DFT results

With PET-OMat-S+D3(BJ) (machine-learned potential), we obtain for HfGe5N8 in R-3m a volume per atom of 10.6 Å³/atom.
Calculations on SnSi4C5 in P3m1 with PBEsol yield a volume per atom of 11.4 Å³/atom.
With MACE-MPA-0 (machine-learned potential), we obtain for CeB6 in Pm-3m a volume per atom of 10.0 Å³/atom. In the lab, it shows a volume of 10.12 Å³/atom (165 K, diffraction).
Calculations on BiRuO3 in R3c with MACE-MPA-0 (machine-learned potential) yield a volume per atom of 12.8 Å³/atom.
Calculations on Ba2ZrPbO6 in P4/mmm ((001)-plane biaxial strain: +1.5%) with PBE yield a volume per atom of 16.1 Å³/atom.
With GFN1-xTB (tight binding), we obtain for Ge3C in P6_3mc a volume per atom of 18.6 Å³/atom.
With PBE+D3(BJ), we obtain for ScTaSb2Cl2 in P2/m (at 4 GPa) a volume per atom of 21.2 Å³/atom.
Calculations on In3NPAs in Cm (-0.8% uniaxial strain along [001]) with PBE yield a volume per atom of 23.3 Å³/atom.